{"compound": "Ge₂Sc₂Se₅", "space_group": "P-3m1", "method": "rev-vdW-DF2", "formation energy [eV/atom]": -1.03}
{"compound": "HfSnS₄", "space_group": "P-3m1", "system": "neutral Hf vacancy defect (Vac_Hf), simulation box of 24 atoms", "method": "PBE0", "remark": "doubtful: the moment doesn't fit the electron count, so bands are partly filled on this k-mesh", "calculated widest gap near the Fermi level [eV]": 0.977, "calculated gap between filled and empty levels [eV]": 0.000, "net spin moment of the cell [μB]": 1, "largest spin moment on one atom [μB]": 0.127}
{"compound": "CdMnTe₂", "space_group": "P3m1", "method": "DFT-PBEsol", "remark": "not the ground state", "lowest optical phonon at the zone centre (negative if imaginary) [cm⁻¹]": 30.91}
{"compound": "TaIrO₄", "space_group": "Pmn2₁", "method": "DFT (LDA)", "density of states within about 0.4 eV of the Fermi level [states/eV per atom]": 0.337}
{"compound": "Sn₂GeS₃Se₃", "space_group": "P31m", "method": "r²SCAN+D3(BJ)-ATM", "formation energy [eV/atom]": -0.40}
{"compound": "ordered Ta₀.₅Nb₀.₅Al₃", "space_group": "C2/m", "method": "DFT-PBEsol", "lattice constant a [Å]": 9.353, "lattice constant b [Å]": 3.828, "lattice constant c [Å]": 7.649}
{"compound": "Rh₂S₃(0001) slab", "space_group": "R-3c", "system": "film 7.9 angstroms in thickness", "method": "HSEsol", "calculated band gap [eV]": 0.77, "measured": "bulk Rh2S3 (Pbcn): band gap = 0.8 eV (300 K, thermal activation)"}
{"compound": "β-GaS", "system": "isolated sheet, thickness 1 layer", "method": "r²SCAN+D3(BJ)", "mean distance to the nearest neighbour [Å]": 2.327, "height between the outermost atoms [Å]": 4.587, "lattice constant a [Å]": 3.575}
{"compound": "BaSr₂Co₃O₆", "space_group": "C2", "method": "DFT (LDA)", "mean distance from Ba to its 14 nearest neighbours [Å]": 2.978, "mean distance from Sr to its 14 nearest neighbours [Å]": 2.928}
{"compound": "ordered Sc₀.₅Ga₀.₅N(11-20) slab", "space_group": "P3m1", "system": "film 10.2 angstroms in thickness", "method": "DFT-PBEsol", "ionization energy [eV]": 4.21}
{"compound": "RhRu₂", "space_group": "P-3m1", "method": "DFT (LDA)", "formation energy [eV/atom]": 0.05}
{"compound": "ZrSiC₂(10-10) slab", "space_group": "P6₃mc", "system": "film 11.5 angstroms in thickness", "method": "DFT-PBE", "calculated smallest direct gap [eV]": 0.332}
{"compound": "hcp Y", "space_group": "P6₃/mmc", "system": "neutral H in an interstitial position (Hᵢ), 36-atom cell, μ_i = μ_i(pure element)", "method": "DFT-r2SCAN", "formation energy [eV]": -1.18}
{"compound": "InN(11-20) slab", "system": "film 5.3 angstroms in thickness", "method": "DFT (LDA)", "ionization energy [eV]": 5.42}
{"compound": "ringwoodite (Mg₂SiO₄)", "system": "Sb atom occupying a Si lattice site (Sb_Si), 1 out of 4", "method": "SevenNet-0 (machine-learned potential)", "substitution energy [eV]": 5.11}
{"compound": "TiW(100) slab", "space_group": "Cmmm", "system": "film 9.4 angstroms in thickness", "method": "DFT-r2SCAN", "work function [eV]": 3.82}
{"compound": "Pb₂SnSSe₂(11-20) slab", "space_group": "P3m1", "system": "film 6.5 angstroms in thickness", "method": "DFT (LDA)", "ionization energy [eV]": 4.83}
{"compound": "SrPtIn₂(001) slab", "space_group": "Cmcm", "system": "film 7.9 angstroms in thickness", "method": "DFT-PBEsol", "work function [eV]": 3.73}
{"compound": "GeSc₂SeTe₃(010) slab", "space_group": "Imm2", "system": "film 5.8 angstroms in thickness", "method": "DFT (LDA)", "remark": "doubtful: it includes the strain energy of another functional's geometry", "surface energy [J/m2]": 0.36}
{"compound": "LiSbTe₂", "space_group": "P-3m1", "method": "PET-MAD-S 1.6 (machine-learned potential)", "shear modulus (Hill average) [GPa]": 17.03, "Young's modulus (Hill average) [GPa]": 42.88, "elastic constant C11 [GPa]": 54.91, "elastic constant C12 [GPa]": 18.11, "elastic constant C13 [GPa]": 19.05, "elastic constant C33 [GPa]": 45.60}
{"compound": "2H-MoTe₂", "space_group": "P6₃/mmc", "system": "isolated sheet, 2-layer stack", "method": "rev-vdW-DF2", "cleavage energy [J/m2]": 0.35}
{"compound": "quartz (SiO₂)", "space_group": "P3₂21", "method": "DFT-r2SCAN", "remark": "doubtful: it includes the strain energy of another functional's geometry", "formation energy [eV/atom]": -2.94, "measured": "formation enthalpy = -217.5 kcal/mol (quartz, 298 K)"}
{"compound": "wurtzite ZnO", "space_group": "P63mc", "system": "(10-10) surface, 11.4 Å film", "method": "DFT-PBEsol", "surface energy [J/m2]": 1.22}
{"compound": "CoIrGa6", "space_group": "Pmn21", "method": "DFT-PBEsol", "calculated band gap [eV]": 0.00}
{"compound": "IrCo₂Ag", "space_group": "Pmmm", "method": "DFT-PBEsol", "density of states within about 0.2 eV of the Fermi level [states/eV per atom]": 1.345, "mean Fermi velocity [10⁵ m/s]": 2.418, "spin polarisation near the Fermi level [%]": -43.63, "largest spin moment on one atom [μB]": 1.621, "shear modulus (Hill average) [GPa]": 95.38, "Young's modulus (Hill average) [GPa]": 243.6}
{"compound": "CsZr2As2", "space_group": "I4/mmm", "system": "(100) surface, 4.5 Å film", "method": "DFT-PBEsol", "work function [eV]": 3.14}
{"compound": "MoRuAl₄", "space_group": "Cmmm", "method": "DFT-PBE", "bulk modulus [GPa]": 149}
{"compound": "Mg3Au", "space_group": "P63/mmc", "system": "(0001) surface, 17.2 Å film", "method": "DFT (LDA)", "work function [eV]": 3.45}
{"compound": "Os₃RuP₈", "space_group": "C2/m", "method": "DFT-PBEsol", "volume [Å³/atom]": 14.5}
{"compound": "Sc4AlN5", "space_group": "C2/m", "method": "DFT-r2SCAN", "lowest optical phonon at the zone centre (negative if imaginary) [cm⁻¹]": 198.0}
{"compound": "TaNbN2", "space_group": "P-6", "system": "Zr substituting for Ta (3-fold site), 1 in 9", "method": "DFT-PBE", "density of states within about 0.4 eV of the Fermi level [states/eV per atom]": 0.107}
{"compound": "Li₅GaN₂Te", "space_group": "P4/mmm", "system": "Sb atom occupying a Te lattice site (Sb_Te), 1 out of 4", "method": "SevenNet-0 (machine-learned potential)", "substitution energy [eV]": 0.55}